Simulation summary

At the DFT (r2SCAN) level, Pd4AuIn in P-1 shows a unit-cell parameter a of 3.942 Å, a cell length b of 4.872 Å, a c-axis lattice parameter of 5.769 Å, a density ρ of 12.73 g cm⁻³, a mean nearest-neighbor separation of 2.809 Å and an average distance between In and its 12 nearest neighbours of 2.830 Å.

According to DFT (r2SCAN), ordered Ga0.75Al0.25Sb in P-43m (at 8 GPa) has a unit-cell parameter a of 5.918 Å, a density ρ of 5.793 g cm⁻³, a mean nearest-neighbor separation of 2.561 Å, a shortest Al nearest-neighbour distance of 2.571 Å, a d_max from Al to its first coordination shell of 2.571 Å and a (V − V_0)/V_0 of -10.78 %.

According to DFT (r2SCAN), CoFeMn2Ba2P4 in C222 (at 9 GPa) has a unit-cell parameter a of 5.298 Å, a cell length b of 11.80 Å, a c-axis lattice parameter of 5.299 Å, a density ρ of 6.248 g cm⁻³, a mean nearest-neighbor separation of 2.377 Å and a shortest Co nearest-neighbour distance of 2.178 Å.

In the lab, Ca3As2 (phase not stated) shows a density of 3.03 g/cm³. At the DFT-PBEsol level, Ca3As2 (calcium arsenide) in P-3m1 shows a unit-cell parameter a of 4.846 Å, a c-axis lattice parameter of 6.668 Å, a density ρ of 3.307 g cm⁻³ and a mean nearest-neighbor separation of 2.941 Å.

At the DFT (r2SCAN) level, KCsH2S2 in Pm shows a unit-cell parameter a of 4.553 Å, a cell length b of 5.332 Å, a c-axis lattice parameter of 7.008 Å, a density ρ of 2.377 g cm⁻³, a mean nearest-neighbor separation of 1.920 Å and an angle β between the conventional lattice vectors a and c of 102.1 °.

Measurements on unstrained BaTiF6 (R-3m) find a = 7.368, c = 7.252 Å (single crystal, single-crystal X-ray diffraction). At the DFT (r2SCAN) level, BaTiF6 (barium hexafluorotitanate) in R-3m (+1.2% [11-20] uniaxial strain) shows a unit-cell parameter a of 7.407 Å, a c-axis lattice parameter of 7.210 Å, a density ρ of 4.317 g cm⁻³, a mean nearest-neighbor separation of 1.983 Å, a shortest Ti nearest-neighbour distance of 1.871 Å and a d_max from Ti to its first coordination shell of 1.873 Å.

At the DFT (r2SCAN) level, InPt4Cd3 in I4/mmm shows a unit-cell parameter a of 4.222 Å, a c-axis lattice parameter of 15.37 Å, a density ρ of 14.94 g cm⁻³ and a mean nearest-neighbor separation of 2.843 Å.

According to r2SCAN+D3(BJ), CdSbO2F in P21/m ((100)-plane biaxial strain: +1%) has a unit-cell parameter a of 5.188 Å, a cell length b of 3.982 Å, a c-axis lattice parameter of 7.489 Å, a density ρ of 6.155 g cm⁻³, a mean nearest-neighbor separation of 2.054 Å and a shortest O nearest-neighbour distance of 1.960 Å.

As measured, KrF2 (P42/mnm) has a = 4.585, c = 5.827 Å (193 K). As measured, KrF2 (solid) has a density of 3.24 g/cm³ (tetragonal, calculated from lattice constants, X-ray). At the r2SCAN+rVV10 level, beta-krypton difluoride shows a unit-cell parameter a of 4.480 Å, a c-axis lattice parameter of 5.733 Å, a density ρ of 3.515 g cm⁻³ and a mean nearest-neighbor separation of 1.900 Å.

According to DFT (r2SCAN), SrPtSi3 in Fmm2 has a unit-cell parameter a of 6.118 Å, a cell length b of 6.107 Å, a c-axis lattice parameter of 9.901 Å, a density ρ of 6.589 g cm⁻³, a mean nearest-neighbor separation of 2.594 Å and an average distance between Si and its 4 nearest neighbours of 2.512 Å.

At the r2SCAN+rVV10 level, Mn2PbI6 in C2/m shows a unit-cell parameter a of 18.31 Å, a cell length b of 4.231 Å, a c-axis lattice parameter of 8.749 Å, a density ρ of 5.405 g cm⁻³, a mean nearest-neighbor separation of 2.941 Å and an angle β between the conventional lattice vectors a and c of 102.0 °.

According to DFT (r2SCAN), Zn2Pd2MgBa in P-3m1 ((11-20)-plane biaxial strain: +0.5%) has a unit-cell parameter a of 4.443 Å, a c-axis lattice parameter of 7.621 Å, a density ρ of 6.473 g cm⁻³, a mean nearest-neighbor separation of 2.774 Å, a shortest Pd nearest-neighbour distance of 2.556 Å and a d_max from Pd to its first coordination shell of 2.889 Å.

At the DFT (r2SCAN) level, Cu3Ni2 in R-3m shows a unit-cell parameter a of 2.488 Å, a c-axis lattice parameter of 30.66 Å, a density ρ of 9.331 g cm⁻³ and a mean nearest-neighbor separation of 2.488 Å.

According to DFT (r2SCAN), CaSiTeO6 in P-6c2 has a unit-cell parameter a of 4.909 Å, a c-axis lattice parameter of 10.28 Å, a density ρ of 4.518 g cm⁻³, a mean nearest-neighbor separation of 1.878 Å, a shortest Te nearest-neighbour distance of 1.921 Å and a d_max from Te to its first coordination shell of 1.921 Å.

When Sn4Au (Ccce) is measured, a = 6.516 Å (298 K, Bond X-ray diffractometry, on the paper's own axes). When unstrained Sn4Au (η, PtSn4 type, Aea2) is measured, the density is 9.2 g/cm³. According to DFT (r2SCAN), η-Sn4Au in Ccce (-1.5% [100] uniaxial strain) has a unit-cell parameter a of 6.392 Å, a cell length b of 12.12 Å, a c-axis lattice parameter of 6.549 Å, a density ρ of 8.794 g cm⁻³, a mean nearest-neighbor separation of 2.880 Å and a shortest Au nearest-neighbour distance of 2.880 Å.

In the lab, In2O3 (Pbcn) shows a = 7.929, b = 5.482, c = 5.59 Å (powder, on the paper's own axes). In the lab, unstrained In2O3 (D5_3, Ia-3) shows a density of 7.179 g/cm³. At the hybrid DFT (HSE06) level, Rh2O3(II)-type indium oxide ((010)-plane biaxial strain: -1.5%) shows a unit-cell parameter a of 7.848 Å, a cell length b of 5.573 Å, a c-axis lattice parameter of 5.513 Å, a density ρ of 7.648 g cm⁻³, a mean nearest-neighbor separation of 2.122 Å and a shortest O nearest-neighbour distance of 2.117 Å.

At the DFT (r2SCAN) level, Al2InP3 in Imm2 (at 4 GPa) shows a unit-cell parameter a of 3.906 Å, a cell length b of 11.72 Å, a c-axis lattice parameter of 5.530 Å, a density ρ of 3.433 g cm⁻³, a mean nearest-neighbor separation of 2.358 Å and a shortest Al nearest-neighbour distance of 2.327 Å.

At the r2SCAN+rVV10 level, W3MoSe8 in P-6m2 (-2.4% biaxial strain in the (0001) plane) shows a unit-cell parameter a of 3.222 Å, a c-axis lattice parameter of 26.57 Å, a density ρ of 8.892 g cm⁻³, a mean nearest-neighbor separation of 2.515 Å, a shortest Se nearest-neighbour distance of 2.511 Å and a d_max from Se to its first coordination shell of 2.516 Å.

According to DFT (r2SCAN), Al2RbCsS4 in C2 (-2% [010] uniaxial strain) has a unit-cell parameter a of 7.543 Å, a cell length b of 11.87 Å, a c-axis lattice parameter of 5.773 Å, a density ρ of 2.792 g cm⁻³, a mean nearest-neighbor separation of 2.582 Å and a shortest Rb nearest-neighbour distance of 3.570 Å.

At the hybrid DFT (HSE06) level, GePb2Te3 in P-3m1 (at 2 GPa) shows a unit-cell parameter a of 4.399 Å, a c-axis lattice parameter of 10.91 Å, a density ρ of 7.898 g cm⁻³, a mean nearest-neighbor separation of 3.089 Å, a shortest Pb nearest-neighbour distance of 3.189 Å and a d_max from Pb to its first coordination shell of 3.202 Å.

According to DFT-PBEsol, MgPb2S2Se in I4/mmm (at 8 GPa) has a unit-cell parameter a of 3.946 Å, a c-axis lattice parameter of 16.64 Å, a density ρ of 7.457 g cm⁻³, a mean nearest-neighbor separation of 2.645 Å, a shortest Mg nearest-neighbour distance of 2.487 Å and a d_max from Mg to its first coordination shell of 2.790 Å.

In the lab, MgSiN2 (Pna21) at ambient pressure shows a density of 3.12 g/cm³ (X-ray density, X-ray powder diffraction). At the DFT (r2SCAN) level, chalcopyrite magnesium silicon nitride in I-42d (at 10 GPa) shows a unit-cell parameter a of 4.540 Å, a c-axis lattice parameter of 7.793 Å, a density ρ of 3.325 g cm⁻³, a mean nearest-neighbor separation of 1.809 Å, a shortest N nearest-neighbour distance of 1.729 Å and a d_max from N to its first coordination shell of 1.729 Å.

At the DFT-PBEsol level, SrAuSi3 in Fmm2 shows a unit-cell parameter a of 6.230 Å, a cell length b of 6.202 Å, a c-axis lattice parameter of 9.840 Å, a density ρ of 6.443 g cm⁻³, a mean nearest-neighbor separation of 2.649 Å and an average distance between Si and its 4 nearest neighbours of 2.510 Å.

When unstrained GeO2 (hexagonal, α-quartz type, P3121) is measured, the density is 4.228 g/cm³. When unstrained GeO2 (quartz, P3121) is measured, a = 4.98 Å. At the DFT (r2SCAN) level, alpha-quartz GeO2 in P3121 (+1.5% biaxial strain in the (0001) plane) shows a unit-cell parameter a of 5.063 Å, a c-axis lattice parameter of 5.636 Å, a density ρ of 4.166 g cm⁻³, a mean nearest-neighbor separation of 1.743 Å, a shortest O nearest-neighbour distance of 1.743 Å and a d_max from O to its first coordination shell of 1.749 Å.

According to r2SCAN+D3(BJ), Hf3SSe2Te3 in P3m1 ((0001)-plane biaxial strain: -1.5%) has a unit-cell parameter a of 3.771 Å, a c-axis lattice parameter of 19.55 Å, a density ρ of 7.640 g cm⁻³, a mean nearest-neighbor separation of 2.723 Å, a shortest Te nearest-neighbour distance of 2.848 Å and a d_max from Te to its first coordination shell of 2.878 Å.

According to DFT (r2SCAN), InO (indium monoxide) in I4/mmm ((001)-plane biaxial strain: +1%) has a unit-cell parameter a of 3.962 Å, a c-axis lattice parameter of 9.449 Å, a density ρ of 5.858 g cm⁻³, a mean nearest-neighbor separation of 2.208 Å, a shortest O nearest-neighbour distance of 2.208 Å and a d_max from O to its first coordination shell of 2.208 Å.

According to DFT (r2SCAN), ordered La3As1.5P0.5 in Cm has a unit-cell parameter a of 22.23 Å, a cell length b of 4.309 Å, a c-axis lattice parameter of 7.455 Å, a density ρ of 5.375 g cm⁻³, a mean nearest-neighbor separation of 2.975 Å and an angle β between the conventional lattice vectors a and c of 109.5 °.

At the DFT (r2SCAN) level, ordered AlP0.25As0.75 in R3m (at 2 GPa) shows a unit-cell parameter a of 3.946 Å, a c-axis lattice parameter of 38.67 Å, a density ρ of 3.475 g cm⁻³, a mean nearest-neighbor separation of 2.403 Å, a shortest P nearest-neighbour distance of 2.355 Å and a d_max from P to its first coordination shell of 2.393 Å.

According to DFT (r2SCAN), ordered ZnGa0.5Al0.5 in C2/m (at 12 GPa) has a unit-cell parameter a of 8.941 Å, a cell length b of 2.708 Å, a c-axis lattice parameter of 4.645 Å, a density ρ of 6.816 g cm⁻³, a mean nearest-neighbor separation of 2.671 Å and a shortest Al nearest-neighbour distance of 2.681 Å.

At the hybrid DFT (HSE06) level, Rb2ZnCl4 in I4/mmm shows a unit-cell parameter a of 5.049 Å, a c-axis lattice parameter of 15.97 Å, a density ρ of 3.083 g cm⁻³ and a mean nearest-neighbor separation of 2.708 Å.

At the DFT (r2SCAN) level, Zn2Ag2CaBa in P-3m1 shows a unit-cell parameter a of 4.662 Å, a c-axis lattice parameter of 8.128 Å, a density ρ of 5.685 g cm⁻³ and a mean nearest-neighbor separation of 2.924 Å.

According to DFT (r2SCAN), Al3CuAuNiZr3 in P-6 has a unit-cell parameter a of 6.637 Å, a c-axis lattice parameter of 4.002 Å, a density ρ of 7.330 g cm⁻³ and a mean nearest-neighbor separation of 2.605 Å.